Simulation summary

At the PBEsol level, Mg5ZnO6 [P4/mmm] (+3% biaxial strain in the (001) plane) shows a V/N of 10 A^3/atom.
According to r²SCAN+rVV10, ZrV2S2Se4 [C2/m] has an enthalpy of formation of -1.1 eV per atom.
According to evGW0@r²SCAN, Al3PAsSb [C222] (-1% [010] uniaxial strain) has a computed electronic band gap of 1.6 eV.
At the SevenNet-l3i5 (machine-learned potential) level, CaSc2Pd3 [P4/mmm] shows a lowest Γ-point phonon frequency excluding acoustic modes (imaginary reported as negative) of 44.49 cm^-1.
At the MS-PBEl level, ZrNbWN3 [P-3m1] shows a V/N of 11 A^3/atom.
According to PET-OMat-S (machine-learned potential), BaMnGe [P4/nmm] (under biaxial strain of -3% in the (100) plane) has a V/N of 28 A^3/atom. Experiment gives unstrained BaMnGe (P4/nmm) a volume of 26.93 Å³/atom (diffraction).
According to rVV10, ZrTe2 (zirconium(IV) telluride) [P63mc] has a theoretical density of 6.008 g/cc, a mean nearest-neighbour (NN) spacing of 2.936 angstrom, an a-axis length of 4.014 angstrom, a lattice parameter c of 13.72 angstrom and an average nearest-neighbor distance at the 6-coordinate Zr site of 2.938 angstrom. In experiments on ZrTe2 (P-3m1), the density is 6.38 g/cm³.
At the PET-OMat-S (machine-learned potential) level, TiIr [Pnma] shows a bulk elastic modulus of 186 GPa.
At the B3PW91 level, zinc-blende beryllia (at 4 GPa) shows a computed minimum direct energy gap of 9.985 eV. Experiment gives BeO (wurtzite, P63mc) at ambient pressure a band gap of 10.6 eV.
At the PBEsol level, NbIrP [P-62m] (cell parameters taken from ZrIrP) shows a mean nearest-neighbour (NN) spacing of 2.433 angstrom and an average nearest-neighbor distance at the 15-coordinate Nb site of 2.978 angstrom.
At the AM05 level, KBr2 [C2/m] ((100)-plane biaxial strain: +4.5%, cell clamped out of plane) (remark: without LO-TO splitting) shows a highest-frequency Γ mode without LO–TO splitting of 202 cm^-1.
At the GW (G0W0@HSE06) level, InAlB2P4 [Pmm2] (at 2.5 GPa) shows a computed minimum direct energy gap of 1.316 eV.
At the MS0 level, HfZrNbN2 [R3m] shows an enthalpy of formation of -1.4 eV per atom.
At the r2SCAN level, Nb3ZrTi2N6 [P4/mmm] shows a theoretical density of 7.179 g/cc, a mean nearest-neighbour (NN) spacing of 2.138 angstrom, an a-axis length of 3.114 angstrom, a lattice parameter c of 13.12 angstrom and an average nearest-neighbor distance at the 6-coordinate Nb site of 2.197 angstrom.
At the PET-OMat-S (machine-learned potential) level, TaNbPt2Au8 [C2/m] shows a V/N of 17 A^3/atom.
According to PBEsol, Al3InNP3 [Cm] has a V/N of 19 A^3/atom.
According to WC+SOC, LiBeZrAu [F-43m] (remark: doubtful) has a directionally averaged hole effective mass (harmonic mean) of 0.439 m_0.
At the optB86b-vdW level, Fe3Zn [Pm-3m] shows a magnetic moment per atom of 1.7 Bohr magnetons per atom.
According to HSE06, α-BaZrP2O8 has a computed minimum direct energy gap of 6.229 eV.
At the HSE06 level, Fr2AgBiBr2Cl4 [I4/mmm] (remark: doubtful: it includes the strain energy of another functional's geometry) shows a mixing energy relative to Fr2AgBiCl6 and Fr2AgBiBr6 in the Fm-3m structure of 4.148 meV atom⁻¹.
At the r²SCAN+D3(BJ)-ATM level, Zr2PdAl3 [R-3m] shows an electronic density of states near the Fermi level (within about 0.2 eV) of 0.869 states/eV per atom.
At the PBEsol level, Ca3Cu2 [Immm] shows an enthalpy of formation of 0.0 eV per atom.
At the r2SCAN level, Na2LiWO3F3 [R3] (remark: doubtful) shows a directionally averaged hole effective mass (harmonic mean) of 5.612 m_0.
According to HSE06, hexagonal LiO [P63/mmc] (-0.5% uniaxial strain along [11-20]) has a computed minimum direct energy gap of 4.217 eV. As measured, unstrained LiO (P63/mmc) has an optical gap of 3.0 eV (powder, 295 K, UV/Vis diffuse reflectance).